DFT results

When monoclinic HgAg2GeTe2Se2 [C2, monoclinic] is calculated with r2SCAN+rVV10 with the gap of HSE06, with independent particles, the extinction coefficient k of the film at 248 nm is 1.67 and the n_film(248 nm) is 2.33.
When tetragonal MgNa2GeTe4 [I-42m, tetragonal] is calculated with r2SCAN+rVV10, the net magnetization is 0.00 μB per atom.
When Sr4Rh3C5 [C2/m] is calculated with r²SCAN, the theoretical density is 5.23 g/cm^3, the energy above the convex hull of competing phases is -31 meV/atom, the cohesion energy is 5.38 eV atom⁻¹ and the electronic DOS g(EF) is 0.26 per eV per atom.
When the tetragonal HgMgGe2P4 (001) surface [I-4, tetragonal] is calculated with r2SCAN+rVV10 (remark: may be polar), the surface energy γ is 0.93 J m-2.
We ran r2SCAN+D4 on tetragonal Bi2O2BrCl [P4/nmm, tetragonal] and found that its average volume per atom is 19.9 Å3/atom.
Experimentally, CaWO4 (I41/a) has a volume of 13.03 Å³/atom (diffraction). When scheelite calcium tungsten oxide is calculated with r2SCANh, the average volume per atom is 12.9 Å3/atom.
When the ternary skutterudite Ge3Ir2S3 (10-11) surface is calculated with r2SCAN+rVV10, the surface energy γ is 1.34 J m-2.
We ran G₀W₀@r2SCAN on trigonal Cd5Te4Se [P3m1, trigonal] and found that its G₀W₀ conduction-band complexity factor is 0.9, its G0W0 electron effective mass along the lightest direction is 0.14 m_0, its me* (G0W0, heaviest direction) is 0.22 m_0, its assured Fermi surface complexity factor for electrons from G0W0 is 0.9 and its assured electron density-of-states effective mass (G0W0) is 0.15 m_0.